DFT results

[HSE06] LaAgSe2 (P212121): calculated smallest direct gap = 2.437 eV
[HSE06@PBE] InGaAl2N4 (Pm), +1.2% biaxial strain in the (010) plane: calculated smallest direct gap = 2.669 eV
[r2SCAN] MnCaO2 (I4_1/amd, #141): calculated smallest direct gap = 2.563 eV
[HSE06@PBE] arsenic telluride (C2/m, #12), +0.8% uniaxial strain parallel to [100]: calculated smallest direct gap = 0.822 eV; vs experiment: unstrained As2Te3 (monoclinic, C2/m): band gap = 1.0 eV (0 K)
[LDA] SnTiHf4Si2O16 (P-4m2, #115): calculated smallest direct gap = 3.759 eV
[r²SCAN+rVV10] PdPtRb4C4 (P-3m1, #164), ε_biax = +3% in the (0001) plane: calculated smallest direct gap = 1.296 eV
[PBEsol+D3(BJ)] potassium tetrafluorochlorate (I4/mcm, #140): calculated smallest direct gap = 3.532 eV
[PBE0] strontium titanate (P6_3/mmc, #194): calculated smallest direct gap = 4.020 eV; vs experiment: SrTiO3 (perovskite, Pm-3m): smallest direct gap = 3.75 eV (ellipsometry)
[HSE06@PBE] HfSSe (P3m1, #156): calculated smallest direct gap = 2.544 eV
[HSE06] SnPBr (P3m1, #156): calculated smallest direct gap = 1.838 eV
[GW (G0W0 from PBE)] Al3PAsSb (P3m1, #156): calculated smallest direct gap = 1.119 eV
[HSE06@PBE] PHF2 (P2_12_12_1, #19), P = 1.5 GPa: calculated smallest direct gap = 3.896 eV
[PBE] ordered In0.25Ga0.75P (R3m, #160), +1.2% uniaxial strain parallel to [1-100]: calculated smallest direct gap = 0.796 eV
[B3LYP] magnesium metastannate (P4mm, #99): calculated smallest direct gap = 3.206 eV
[r2SCAN] rock-salt barium selenide (Fm-3m, #225), P = 1.5 GPa: calculated smallest direct gap = 2.491 eV; vs experiment: BaSe (NaCl type, Fm-3m) at ambient pressure: smallest direct gap = 3.66 eV (single crystal, 2 K, direct gap at X point)
[PBE] GaInO3 (R-3, #148), ε_biax = +1.2% in the (0001) plane: calculated smallest direct gap = 1.806 eV; vs experiment: unstrained GaInO3 (β-Ga2O3 type, C2/m): band gap = 3.3 eV (approximate)
[r2SCAN] BiCs2AsO4 (C2, #5): calculated smallest direct gap = 2.697 eV
[HSE06@PBE] AlGaO3 (R-3c, #167): calculated smallest direct gap = 4.768 eV; vs experiment: AlGaO3 (alloy, R-3c): band gap = 6.45 eV (film, XPS energy-loss onset)
[HSEsol] Na4SbNbAs4 (I222): calculated smallest direct gap = 1.751 eV
[HSE06@PBE] Rb2PbSnBr6 (P4/mmm), on the lattice of Rb2PbSnI6: calculated smallest direct gap = 2.308 eV
[PBE+D3(BJ)+SOC] beta-MgCl2 (P-3m1): calculated smallest direct gap = 5.534 eV; vs experiment: MgCl2 (R-3m): band gap = 7.5 eV (estimated from Cl K X-ray emission and absorption spectra)
[HSEsol] SrK2GeI6 (P4/mmm, #123), P = 1.5 GPa: calculated smallest direct gap = 1.744 eV
[HSE06@PBE] TaBiBa2S6 (Fm-3m, #225), P = 4 GPa: calculated smallest direct gap = 1.891 eV
[HSE06@PBE] BeZnS2 (P3m1): calculated smallest direct gap = 4.485 eV